Simulation summary

When hexagonal perovskite CsMgCl$_{3}$ (+1% biaxial strain in the (0001) plane) is calculated with PET-MAD-S 1.6+D3(BJ) (machine-learned potential), the volume per atom is 28.2 Å3/atom.
When Ba2PbZr3O9 [P4/mmm] is calculated with DFT (PBEsol), the volume per atom is 14.5 Å3/atom.
We ran MEAM (force field) on 3C-SiC [F$\bar{4}$3m] (+3% uniaxial strain along [110]) and found that its volume per atom is 10.5 Å3/atom. Experiment gives unstrained SiC (F-43m) a volume of 10.35 Å³/atom (diffraction).
We ran WC on ZrTi3N4 [C2/m] (+0.75% uniaxial strain along [001]) and found that its volume per atom is 10.1 Å3/atom.
When ScGa3N4 [P-6m2] (at 4.5 GPa) is calculated with GFN1-xTB (tight binding) (remark: doubtful: it relaxed to a cell whose proportions differ from the given one's by over 8%), the volume per atom is 11.2 Å3/atom.
When rhombohedral RuFe$_{3}$Sn$_{4}$ [R3] is calculated with PET-OMat-S (machine-learned potential), the volume per atom is 17.2 Å3/atom.
We ran DFT (PBEsol) on SnGeSi2O8 [P1] (+2.4% biaxial strain in the (001) plane) and found that its volume per atom is 16.1 Å3/atom.
When 3R-WS$_{2}$ is calculated with GFN1-xTB (tight binding), the volume per atom is 16.9 Å3/atom. In experiments on WS2 (R3m), the volume is 17.74 Å³/atom (diffraction).
We ran PBEsol+D3(BJ) on zinc-blende GaBi (-0.8% uniaxial strain along [001]) and found that its volume per atom is 30.4 Å3/atom.
When tetragonal Ni$_{2}$NF [P$\bar{4}$m2] is calculated with DFT-LDA, the volume per atom is 9.6 Å3/atom.
We ran PBE+D3(BJ) on tetragonal LiCuO [I4/mmm] and found that its volume per atom is 11.1 Å3/atom. Experiment gives LiCuO (I4/mmm) a volume of 11.50 Å³/atom (diffraction).
When tetragonal TaVTe$_{8}$ [P422] (+1.2% biaxial strain in the (110) plane) is calculated with SevenNet-l3i5 (machine-learned potential), the volume per atom is 31.3 Å3/atom.